Simulation summary

ZnHg3S2Se2 [Fmm2] was studied in HSE, where its computed bandgap equals 0.64 eV. Au$_2$Ag$_6$As [Immm] was studied in BEEF-vdW, where its atomic volume equals 18.7 Å3/atom. Within GGA-PBEsol, hexagonal InGaO$_3$ [P6$_3$/mmc] is found to have an atomic volume of 11.6 Å3/atom. Experimentally, it has a volume of 11.42 Å³/atom (diffraction). Within GGA-PBEsol, Ba2FeZnN [P4/mmm] (remark: not the ground state; doubtful; without LO-TO splitting) is found to have a maximum zone-center phonon frequency (no LO-TO splitting) of 734 cm⁻¹. CoTeI [P21/m] was studied in rMGGAC, where its computed lowest direct band-gap energy E$_{dir}$ equals 1.047 eV. Within vdW-DF2, HfZrN$_2$ [P-6m2] (relaxed from P3m1) (remark: doubtful: it includes the strain energy of another functional's geometry) is found to have an E − E(P-6m2) of -0.05 meV per atom. Within optPBE-vdW, InSnS [R-3m] is found to have a computed bandgap of 0.00 eV. Within SevenNet-l3i5 (machine-learned potential), PtPdGeSi [Pm] (+2% uniaxial strain along [001]) is found to have an atomic volume of 16.1 Å3/atom. Within HISS, rock-salt GaTe [Fm-3m] is found to have a computed bandgap of 0.00 eV. In experiments on GaTe (C2/m), the band gap is 1.69 eV (298 K). Within revTPSS, Ti$_2$Ru [P-3m1] is found to have a D(E) averaged from about 0.2 eV below to about 0.2 eV above E$_F$ of 0.878 states/eV per atom, a spin polarization near the Fermi level of 0.82 % and a highest spin magnetic moment among all atomic sites of 0.948 μ_B. Within HSE, Ag$_2$In$_2$GaSn$_3$ [C222] (ε$_{biax}$ = +2% in the (100) plane, all other strains zero) (remark: doubtful: it relaxed to a cell whose proportions differ from the given one's by over 8%) is found to have a D(E) averaged from about 0.2 eV below to about 0.2 eV above E$_F$ of 0.346 states/eV per atom, a strain-induced change in total energy of 6.227 meV per atom and an average of the two in-plane principal stresses (tension taken as positive) of 2.086 GPa. Zr$_2$WAg [P4/mmm] was studied in N12, where its D(E) averaged from about 0.2 eV below to about 0.2 eV above E$_F$ equals 0.914 states/eV per atom and its mean carrier speed at the Fermi energy equals 3.642 10⁵ m/s.